DFT results

- hexagonal diamond Si (space group P63/mmc), +1.5% biaxial strain in the (0001) plane: DFT (PBEsol) atomic volume 21 Å³/atom; vs experimental value: unstrained Si (Fd-3m): volume 20.02 Å³/atom (diffraction)
- rhombohedral SnCdSb2 (space group R3m), +1.5% strain along [1-100], no Poisson relaxation: DFT (PBEsol) density of states within about 0.2 eV of the Fermi energy 0.222 states/eV per atom, mean magnitude of the group velocity on the Fermi surface 4.478 10⁵ m/s, E(ε) − E(0) 1.649 meV per atom, uniaxial stress σ (positive in tension) 0.970 GPa
- cubic Mg3Sc (space group Pm-3m), constrained to the ScIn3 lattice: AM05 νH 0.339
- orthorhombic Ru3MoNb2Si3 (space group Amm2): DFT (PBEsol) formation energy from the elements -0.6 eV/atom
- InGaTe3 (space group P63/mmc): DFT (PBE) (remark: doubtful: it includes the strain energy of another functional's geometry) formation energy from the elements -0.1 eV/atom
- rhombohedral TaYS2 (space group R-3m): DFT (PBE) formation energy from the elements -1.1 eV/atom
- orthorhombic VLaKO4 (space group Pbcm): r2SCAN meta-GGA total magnetic moment per atom 0.0 μ_B/atom
- tetragonal NbTaN2 (space group P4/mmm): DFT (PBEsol) atomic volume 10 Å³/atom
- tetragonal NbTaK2O6 (space group P4/mmm), ε_[100] = +4.5%, uniaxial: r2SCAN+SOC E(ε) − E(0) 28.68 meV per atom, uniaxial stress σ (positive in tension) 15.02 GPa
- rhombohedral Ni3Ru2Ta2Si8 (space group R3m), ε_biax = +1% in the (0001) plane: DFT (PBEsol) atomic volume 15 Å³/atom
- monoclinic PtHfTe4 (space group P2/m): optB88-vdW (remark: doubtful: it includes the strain energy of another functional's geometry) formation energy from the elements -0.5 eV/atom
- Sb2O3 (space group Fdd2): PBE+D4 reciprocal of the direction-averaged inverse hole effective mass 1.087 m_e
- tetragonal BiPrS2Cl2 (space group P4mm): PBE+D3(BJ) total magnetic moment per atom 0.3 μ_B/atom
- HgZn4Te5 (space group I-4): DFT (PBEsol) calculated smallest valence-to-conduction band gap at the same k-point 0.831 eV
- hexagonal RhMnAs (space group P-62m): PET-OMat-S (machine-learned potential) atomic volume 15 Å³/atom; vs experimental value: volume 15.02 Å³/atom (diffraction)
- cubic Cu4NBr (space group P-43m): SevenNet-l3i5 (machine-learned potential) formation energy from the elements 0.5 eV/atom
- trigonal Al3GaB2N6 (space group P3m1): HSE06@PBE calculated smallest valence-to-conduction band gap at the same k-point 4.887 eV
- Zr2Cr2WRe (space group C2/m): DFT (PBEsol) B0 222 GPa
- tetragonal SnHf3O8 (space group P-4m2): WC (remark: doubtful: it includes the strain energy of another functional's geometry) formation energy from the elements -3.0 eV/atom
- trigonal WReS2Se2 (space group P3m1), at a pressure of 4.5 GPa: PBE+D3(BJ) density of states within about 0.2 eV of the Fermi energy 0.424 states/eV per atom
- trigonal Ag3CsO2 (space group P-3m1): DFT (PBEsol) reciprocal of the direction-averaged inverse hole effective mass 0.736 m_e
- NiAs-type molybdenum mononitride, ε_[1-100] = -3%, uniaxial: DFT (PBE) minimum optical phonon frequency ω_min at the Γ point (imaginary modes negative) 142.1 cm⁻¹
- Ga2AlNSb2 (space group I-4m2), on the lattice of Ga2AlNAs2: DFT (PBE) density of states within about 0.2 eV of the Fermi energy 0.271 states/eV per atom
- tetragonal CoMnB2 (space group I-4m2): DFT (PBEsol) formation energy from the elements -0.5 eV/atom
- monoclinic MnCrSi2 (space group P21): DFT (PBEsol) density of states within about 0.2 eV of the Fermi energy 0.857 states/eV per atom, DOS spin polarization near EF 2.30 %, max. atomic spin moment ms 1.194 μB
- MgH2O2, ultrathin sheet: DFT (PBE) electron affinity χ 1.2 eV
- tetragonal Al2GaAs3 (space group I-4m2): HSE06@PBE calculated energy gap 2.0 eV
- monoclinic LuCsC2O6 (space group C2/c), ε_[100] = +2%, uniaxial: r2SCAN meta-GGA electron effective mass 1.05 m_e
- MoWS4 (space group P-6m2), -1% biaxial strain in the (0001) plane: PBE+D3(BJ) atomic volume 17 Å³/atom
- hexagonal LiNa5Se6 (space group P-62m), at a pressure of 4.5 GPa: DFT (PBEsol) cell parameter a 7.479 Å, cell parameter along the c axis 5.291 Å, volumetric mass density 3.859 g/cm^3, average distance from each atom to its closest neighbor 2.651 Å, minimum distance from Se to its nearest neighbors 2.481 Å, longest Se bond length in the first coordination shell 2.889 Å
- trigonal Al2Cr3Ti3C4 (space group P-3m1), constrained to the Ti3Ta3Al2C4 lattice: DFT (PBEsol) total magnetic moment per atom 0.3 μ_B/atom
- rhombohedral Si5Ge3Sn2 (space group R3m), at a pressure of 2 GPa: GFN1-xTB (tight binding) atomic volume 24 Å³/atom